crystal	space group	system	functional	remark	highest phonon wavenumber at q = 0 (without LO–TO splitting) [cm-1]	measured
rock-salt SrSe	Fm-3m	-1.2% (001) biaxial strain	PBEsol	without LO-TO splitting	150	unstrained SrSe (Fm-3m): zone-centre TO phonon 141 cm⁻¹
gamma''-NbNi3	I4/mmm	-	PET-OMAD-S (machine-learned potential)	without LO-TO splitting	240	-
ordered Mg0.25Zn0.75Te	I-42m	-	PBEsol	without LO-TO splitting	259	-
L12 AuPd3	Pm-3m	-	PBEsol	without LO-TO splitting	211	-
Rb2PtSe2	Immm	-	PBEsol	without LO-TO splitting	219	-
AlB2-type YB2	P6/mmm	ε_[11-20] = +2%, uniaxial	LDA	without LO-TO splitting	646	-
Cr3Si-type Ti3Pt	-	-	PBEsol	without LO-TO splitting	313	-
rock-salt BaO	Fm-3m	at 6 GPa	LDA	without LO-TO splitting	139	BaO (Fm-3m) at ambient pressure: highest zone-centre phonon 146 cm⁻¹ (infrared TO mode)
LaIn3	Pm-3m	-	PBE	without LO-TO splitting	132	-
wurtzite CdO	-	-	PBEsol	without LO-TO splitting	436	CdO (rocksalt, Fm-3m): highest zone-centre phonon 262 cm⁻¹ (infrared measurements)
Mn2B	I4/mcm	-	PBEsol	without LO-TO splitting	636	-
AgCu2Al	P-3m1	-	PBEsol	without LO-TO splitting	322	-